Computed values

With HSE06, we obtain for orthorhombic B2AsP (space group Pmc2_1) a cell parameter a of 3.265 angstrom, a length of lattice vector b of 5.661 angstrom, a unit-cell parameter c of 5.412 angstrom, a ρ of 4.233 g/cm³, a mean distance to the closest neighbouring atom of 1.978 angstrom and an average distance from As to its 4 nearest neighbors of 2.054 angstrom.

With PBEsol, we obtain for tetragonal Nb2Fe (space group I4/mmm) a cell parameter a of 3.103 angstrom, a unit-cell parameter c of 9.469 angstrom, a ρ of 8.803 g/cm³, a mean distance to the closest neighbouring atom of 2.647 angstrom and an average distance from Nb to its 14 nearest neighbors of 2.893 angstrom.

Calculations on tetragonal Hf2AuAl (space group I4/mmm) with r²SCAN yield a cell parameter a of 4.242 angstrom, a unit-cell parameter c of 8.279 angstrom, a ρ of 12.95 g/cm³, a mean distance to the closest neighbouring atom of 2.963 angstrom and an average distance from Al to its 12 nearest neighbors of 2.975 angstrom.

With r²SCAN, we obtain for cubic TaCo4Cu (space group F-43m) a cell parameter a of 6.614 angstrom, a ρ of 11.02 g/cm³, a mean distance to the closest neighbouring atom of 2.471 angstrom and an average distance from Ta to its 16 nearest neighbors of 2.772 angstrom.

Calculations on Ir2Si (space group Pnma) with r²SCAN yield a cell parameter a of 5.292 angstrom, a length of lattice vector b of 3.992 angstrom, a unit-cell parameter c of 7.681 angstrom, a ρ of 16.89 g/cm³, a mean distance to the closest neighbouring atom of 2.427 angstrom and an average distance from Si to its 7 nearest neighbors of 2.480 angstrom. As measured, Ir2Si (Pnma) has a density of 17.066 g/cm³ (X-ray).

Calculations on rhombohedral TiNi4 (space group R-3m) with r²SCAN yield a cell parameter a of 2.545 angstrom, a unit-cell parameter c of 30.85 angstrom, a ρ of 8.138 g/cm³, a mean distance to the closest neighbouring atom of 2.478 angstrom and an average distance from Ni to its 12 nearest neighbors of 2.525 angstrom.

With HSE06+D3, we obtain for an atomically thin sheet of PbZnSeTe (bilayer, parallel stacking, Se over Zn) a cell parameter a of 4.268 angstrom, a mean distance to the closest neighbouring atom of 2.683 angstrom, a vertical distance between the top and bottom atoms of 13.31 angstrom and a distance between the centres of the two layers of 8.331 angstrom.

With r²SCAN, we obtain for orthorhombic BaSrIr2 (space group Pmc2_1) a cell parameter a of 4.578 angstrom, a length of lattice vector b of 5.793 angstrom, a unit-cell parameter c of 8.853 angstrom, a ρ of 8.621 g/cm³, a mean distance to the closest neighbouring atom of 2.766 angstrom and an average distance from Ba to its 13 nearest neighbors of 3.653 angstrom.

With PBEsol, we obtain for Rb2TeSeS4 (space group P1) a cell parameter a of 6.033 angstrom, a length of lattice vector b of 6.234 angstrom, a unit-cell parameter c of 7.131 angstrom, a ρ of 3.455 g/cm³, a mean distance to the closest neighbouring atom of 2.466 angstrom and an average distance from Rb to its 9 nearest neighbors of 3.526 angstrom.

With r²SCAN+rVV10, we obtain for an atomically thin sheet of PbSnSe2 (180°-twisted bilayer, Pb-on-Sn stacking) a cell parameter a of 4.057 angstrom, a mean distance to the closest neighbouring atom of 2.799 angstrom, a vertical distance between the top and bottom atoms of 13.63 angstrom and a distance between the centres of the two layers of 8.186 angstrom.

With PBEsol, we obtain for YFeC2 (space group Cc) a cell parameter a of 5.131 angstrom, a length of lattice vector b of 5.141 angstrom, a unit-cell parameter c of 7.232 angstrom, a ρ of 5.972 g/cm³, a mean distance to the closest neighbouring atom of 1.823 angstrom and a lattice angle β of the conventional cell of 100.3 deg.

With PBEsol, we obtain for BaAu3Ga (space group I4mm) a cell parameter a of 4.763 angstrom, a unit-cell parameter c of 10.15 angstrom, a ρ of 11.50 g/cm³, a mean distance to the closest neighbouring atom of 2.730 angstrom and an average distance from Ba to its 18 nearest neighbors of 3.572 angstrom.

With r²SCAN, we obtain for D019 WIr3 (space group P6_3/mmc) a cell parameter a of 5.520 angstrom, a unit-cell parameter c of 4.405 angstrom, a ρ of 21.73 g/cm³, a mean distance to the closest neighbouring atom of 2.718 angstrom and an average distance from W to its 12 nearest neighbors of 2.740 angstrom. Measurements on it find a = 5.496, c = 4.39 Å (diffraction).

Calculations on tetragonal Ca2Sn2AsP (space group P4mm) with r²SCAN yield a cell parameter a of 4.217 angstrom, a unit-cell parameter c of 8.919 angstrom, a ρ of 4.434 g/cm³, a mean distance to the closest neighbouring atom of 2.653 angstrom and a mean nearest-neighbor distance d_NN(Sn) of 2.512 angstrom.

With PBEsol, we obtain for tetragonal FeNiZn4Cd2 (space group P4/mmm) a cell parameter a of 5.439 angstrom, a unit-cell parameter c of 3.854 angstrom, a ρ of 8.752 g/cm³, a mean distance to the closest neighbouring atom of 2.716 angstrom and an average distance from Cd to its 12 nearest neighbors of 2.721 angstrom.

Calculations on rhombohedral AlGaSe2Te (space group R3m) with HSE06+D3 yield a cell parameter a of 3.841 angstrom, a unit-cell parameter c of 29.48 angstrom, a ρ of 5.057 g/cm³, a mean distance to the closest neighbouring atom of 2.505 angstrom and an average distance from Al to its 6 nearest neighbors of 2.654 angstrom.

With r²SCAN, we obtain for CuAu-ordered copper indium sulfide a cell parameter a of 3.932 angstrom, a unit-cell parameter c of 5.488 angstrom, a ρ of 4.745 g/cm³, a mean distance to the closest neighbouring atom of 2.357 angstrom and an average distance from S to its 4 nearest neighbors of 2.401 angstrom. In experiments on it, a = 3.932, c = 5.498 Å (single crystal, single-crystal X-ray diffraction). In experiments on CuInS2 (chalcopyrite, I-42d), the density is 4.75 g/cm³.

Calculations on rhombohedral SrNi2Ge (space group R-3m) with r²SCAN yield a cell parameter a of 4.096 angstrom, a unit-cell parameter c of 15.73 angstrom, a ρ of 6.051 g/cm³, a mean distance to the closest neighbouring atom of 2.531 angstrom and an average distance from Ni to its 6 nearest neighbors of 2.424 angstrom.

Calculations on monoclinic Hf4Mo (space group C2/m) with r²SCAN yield a cell parameter a of 14.09 angstrom, a length of lattice vector b of 4.828 angstrom, a unit-cell parameter c of 3.125 angstrom, a ρ of 12.96 g/cm³, a mean distance to the closest neighbouring atom of 2.765 angstrom and a lattice angle β of the conventional cell of 102.4 deg.

With r²SCAN, we obtain for orthorhombic molybdenum diarsenide (space group Cmc2_1) a cell parameter a of 3.275 angstrom, a length of lattice vector b of 11.76 angstrom, a unit-cell parameter c of 5.321 angstrom, a ρ of 7.965 g/cm³, a mean distance to the closest neighbouring atom of 2.464 angstrom and an average distance from As to its 4 nearest neighbors of 2.550 angstrom.

With PBEsol, we obtain for tetragonal Fe2PtPdSi2 (space group P4mm) a cell parameter a of 3.523 angstrom, a unit-cell parameter c of 6.162 angstrom, a ρ of 10.19 g/cm³, a mean distance to the closest neighbouring atom of 2.353 angstrom and an average distance from Si to its 9 nearest neighbors of 2.454 angstrom.

With PBEsol, we obtain for PrTiGe (space group P4/nmm) a cell parameter a of 4.032 angstrom, a unit-cell parameter c of 7.769 angstrom, a ρ of 6.872 g/cm³, a mean distance to the closest neighbouring atom of 2.791 angstrom and an average distance from Pr to its 13 nearest neighbors of 3.350 angstrom. In the lab, PrTiGe (P4/nmm) shows a = 4.117, c = 7.872 Å (diffraction).

With r²SCAN, we obtain for cubic antiperovskite Ba3SnO a cell parameter a of 5.465 angstrom, a ρ of 5.563 g/cm³, a mean distance to the closest neighbouring atom of 2.959 angstrom and an average distance from Sn to its 12 nearest neighbors of 3.864 angstrom. Experimentally, Ba3SnO (Pm-3m) has a = 5.444 Å (single crystal, 295 K, single-crystal XRD).

With HSE06, we obtain for orthorhombic Pb2CdS3 (space group Immm) a cell parameter a of 4.055 angstrom, a length of lattice vector b of 5.895 angstrom, a unit-cell parameter c of 12.29 angstrom, a ρ of 7.041 g/cm³, a mean distance to the closest neighbouring atom of 2.800 angstrom and an average distance from S to its 6 nearest neighbors of 2.908 angstrom.

Calculations on W2SiGe3 (space group Amm2) with r²SCAN yield a cell parameter a of 4.662 angstrom, a length of lattice vector b of 4.662 angstrom, a unit-cell parameter c of 8.085 angstrom, a ρ of 11.60 g/cm³, a mean distance to the closest neighbouring atom of 2.642 angstrom and an average distance from W to its 10 nearest neighbors of 2.687 angstrom.

Calculations on tetragonal cobalt digermanide (space group I4/mcm) with r²SCAN yield a cell parameter a of 5.709 angstrom, a unit-cell parameter c of 5.028 angstrom, a ρ of 8.276 g/cm³, a mean distance to the closest neighbouring atom of 2.488 angstrom and an average distance from Ge to its 15 nearest neighbors of 2.860 angstrom. Experimentally, CoGe2 (face-centered orthorhombic) has a density of 7.5 g/cm³.

Calculations on monoclinic BaSr2TeS2 (space group Cc) with HSE06 yield a cell parameter a of 7.842 angstrom, a length of lattice vector b of 13.62 angstrom, a unit-cell parameter c of 7.806 angstrom, a ρ of 4.263 g/cm³, a mean distance to the closest neighbouring atom of 3.065 angstrom and a lattice angle β of the conventional cell of 109.5 deg.

With r²SCAN+D3(BJ), we obtain for monoclinic TaSeS (space group Cm) a cell parameter a of 24.91 angstrom, a length of lattice vector b of 3.422 angstrom, a unit-cell parameter c of 5.917 angstrom, a ρ of 7.716 g/cm³, a mean distance to the closest neighbouring atom of 2.499 angstrom and a lattice angle β of the conventional cell of 94.78 deg.

Calculations on orthorhombic Cu2GeSSe2 (space group Cmc2_1) with r²SCAN yield a cell parameter a of 11.58 angstrom, a length of lattice vector b of 6.660 angstrom, a unit-cell parameter c of 6.348 angstrom, a ρ of 5.287 g/cm³, a mean distance to the closest neighbouring atom of 2.301 angstrom and an average distance from S to its 4 nearest neighbors of 2.309 angstrom.

With r²SCAN, we obtain for tetragonal NaPoSe2 (space group I4_1/amd) a cell parameter a of 6.023 angstrom, a unit-cell parameter c of 11.89 angstrom, a ρ of 6.006 g/cm³, a mean distance to the closest neighbouring atom of 2.896 angstrom and an average distance from Se to its 6 nearest neighbors of 3.000 angstrom.

Calculations on rhombohedral Sc4IrNi2Zn (space group R-3m) with r²SCAN yield a cell parameter a of 4.541 angstrom, a unit-cell parameter c of 22.38 angstrom, a ρ of 6.914 g/cm³, a mean distance to the closest neighbouring atom of 2.750 angstrom and an average distance from Sc to its 14 nearest neighbors of 2.972 angstrom.

With r²SCAN, we obtain for rock-salt niobium monocarbide (space group Fm-3m) a cell parameter a of 4.482 angstrom, a ρ of 7.741 g/cm³, a mean distance to the closest neighbouring atom of 2.241 angstrom and an average distance from Nb to its 6 nearest neighbors of 2.241 angstrom. In the lab, it shows a = 4.47 Å (fcc, 298 K) and a density of 7780 kg/m³, or 7.78 g/cm³ (298 K).